GdAl (space group Pbcm), (111) surface; r2SCAN meta-GGA; work function Φ 3.05 eV
Mg2Cd2OF6 (space group Fd-3m); r2SCAN+rVV10; volume per atom 11.8 Å³ per atom
Os₃Ti₂Si (space group Immm, No. 71); r2SCAN meta-GGA; elastic shear modulus 157 GPa; E 398 GPa
YKS₂ (space group R3̄m, No. 166); r2SCAN+rVV10; magnetization M 0.00 μB per atom
GaAl3O6 (space group Imm2); HSE06 hybrid DFT; density 4.27 g/cc; signed distance to the hull of all other phases (positive above) 66 meV per atom
Na₂Rb (space group P6₃/mmc, No. 194); r2SCAN meta-GGA; magnetization M 0.00 μB per atom
MoSr₃O₆ (space group P2₁/c, No. 14); HSE06 hybrid DFT; theoretical bandgap 3.75 eV
GdAsO₄ (space group P4/nbm, No. 125); r2SCAN meta-GGA; volume per atom 12.0 Å³ per atom
GeAs(100) surface (space group C2/m, No. 12); r2SCAN meta-GGA; surface energy γ 0.04 J/m²
Nb₂KO₄ (space group Pmma, No. 51), no spin; r2SCAN meta-GGA; ΔEf -2.56 eV atom⁻¹
RhLa₅Te₄ (space group P4̄2m, No. 111); r2SCAN+rVV10; theoretical bandgap 0.00 eV
MgHg2Te3 (space group P3m1); evGW0 from r2SCAN; Eg^dir (evGW₀) 0.62 eV
Ir₄Zr₂Li₃Te₁₂ (space group P3̄m1, No. 164); r2SCAN+D4; exfoliation energy normalised by in-plane area 50.0 meV Å⁻²; exfoliation energy excluding the vdW contribution 30.7 meV Å⁻²
NbNa₂KS₄(101) surface (space group P4̄2₁c, No. 114), against: InP; band alignment (HSE06, as a correction to r2SCAN+rVV10) (remark: about 1.2 eV more on a face of like energy); barrier height min(Φe, Φh) from InP at the HSE06 level -0.72 eV
Ge₆N₇ (space group P6/m, No. 175); HSE06 hybrid DFT; theoretical lowest direct bandgap 2.95 eV
RuTiB₃ (space group R3̄m, No. 166); r2SCAN meta-GGA; volume per atom 9.1 Å³ per atom
Hg₂CuTe₂I (space group Cmc2₁, No. 36); r2SCAN+rVV10; magnetization M 0.00 μB per atom
LiNbO3-type MgGeO₃(011̄5) surface; r2SCAN meta-GGA; surface energy γ 1.50 J/m²
Rb3CaIO6 (space group R-3c); r2SCAN meta-GGA; ⟨γ⟩_Wulff 0.46 J/m²; dominant facet family's share of the equilibrium crystal shape (ECS) area 77 %; flatness of the crystal's equilibrium form 1; degree of elongation of the equilibrium particle shape 3.03; degree of sphericity of the equilibrium crystal habit 0.80; E_f of a 5 nm nanoparticle -1.552 eV atom⁻¹
Mo₄Ta₂Hf₂₆C₁₉N₁₃ (space group P4/mmm, No. 123); r2SCAN meta-GGA; elastic shear modulus 189 GPa; E 457 GPa
Be₈TiGe₇P₁₆ (space group P4̄, No. 81); r2SCANh; ΔEf -0.36 eV atom⁻¹
Ba₃SiO (space group R3̄, No. 148); HSE06 hybrid DFT; theoretical bandgap 0.00 eV [measured: Ba3SiO (orthorhombic inverse perovskite, Pnma): band gap 0.62 eV (ceramic, 300 K, diffuse reflectance)]
L21 SnMnNi₂(110) surface; PET-MAD, on structures that it relaxed and DFT didn't (remark: on (110), with the saddle 1.41 eV below the gas); activation energy for dissociative chemisorption of CO(g) (ML potential energies and geometries) 0.00 eV
Zn₃Pt₂K₂C₆ (space group P3̄m1, No. 164); r2SCAN+rVV10; density 5.64 g/cc; signed distance to the hull of all other phases (positive above) 101 meV per atom; cohesive energy Ec 5.17 eV atom⁻¹; total density of states (TDOS) at EF 0.37 per eV per atom
ScCu₂YO₄ (space group R3̄m, No. 166); optB86b-vdW; magnetization M 0.00 μB per atom
Mg₂Ba₂As₂Se (space group R3̄m, No. 166); r2SCAN meta-GGA; magnetization M 0.00 μB per atom
InNi (space group C2/m, No. 12); r2SCAN meta-GGA; magnetization M 0.00 μB per atom
La3ScNi3Pt (space group Pmm2); r2SCAN meta-GGA; density 7.93 g/cc; signed distance to the hull of all other phases (positive above) 86 meV per atom; cohesive energy Ec 4.94 eV atom⁻¹; total density of states (TDOS) at EF 0.78 per eV per atom
V₂Ni₆O₉ (space group R3̄, No. 148); r2SCAN+U; volume per atom 9.6 Å³ per atom
Li3GdN2 (space group Ia-3), (110) surface; r2SCAN+rVV10; surface energy γ 1.29 J/m²
BaLi₂SiS₄ (space group I4̄2m, No. 121); r2SCAN0; theoretical lowest direct bandgap 4.65 eV; density 2.92 g/cc; signed distance to the hull of all other phases (positive above) -10 meV per atom
Ta₂CaO₆ (space group Pnma, No. 62), ion: Cu, by: interstitial, directions: 1; HSE06 (on a learned potential's structures, which DFT didn't relax again where its forces were small, with any size correction from that potential's own relaxations, and in HSE06's lattice); HSE06 diffusion barrier for interstitial copper along the most favourable path 1.20 eV